Task: estimate the v2-sregTM result for a (110)-oriented surface of Nb3Au (No. 123) (9.5 Å thin film) (remark: doubtful).
Answer: density of states within about 0.2 eV of the Fermi level 1.036 states/eV per atom

Q: What does PET-MAD-S 1.6 (machine-learned potential) give for β-Sn (I41/amd)?
A: The volume is 27.6 Å³ per atom.
In experiments on it, the volume is 27.05 Å³/atom (diffraction).

Task: estimate the MACE-MPA-0+D3(BJ) (machine-learned potential) result for post-titanite CaGe2O5.
Answer: energy of formation -2.34 eV per atom

Q: What does HSE give for a slab cut parallel to the (001) plane of La4GeSb (thickness: approx. 9 Å, indexing: ordered cell, substitution: As for outermost Sb)?
A: The work function is 3.21 eV.

Q: What does HSE give for a (001)-oriented surface of MgY6Ru5 (No. 71) (14.4 Å thin film)?
A: The work function is 3.46 eV.

Q: What does optB88-vdW give for 1T-niobium ditelluride?
A: The density of states within about 0.4 eV of the Fermi level is 0.621 states/eV per atom.

Task: estimate the BEEF-vdW result for the (10-10) surface of Zr6ZnSb2 (P-62m) (13.2 Å film) (remark: doubtful: it includes the strain energy of another functional's geometry).
Answer: surface energy 1.64 J/m²

Task: estimate the HSE result for H substituting for O in wurtzite ZnO (P63mc) (1 in 24).
Answer: substitution energy 4.61 eV